## MnCoNi5Al3 (R3m, #160)
r2SCAN results
atomic volume: 11.6 Å³/atom

## NaSrRuSiO6 (F-43m, #216)
HSE06 results
atomic volume: 10.3 Å³/atom

## MnO (I-4m2)
r²SCAN+U results
atomic volume: 13.2 Å³/atom
expt.: MnO (Fm-3m): volume = 10.99 Å³/atom (diffraction)

## SrZnGa2S5 (Pna21)
r2SCAN results
atomic volume: 23.1 Å³/atom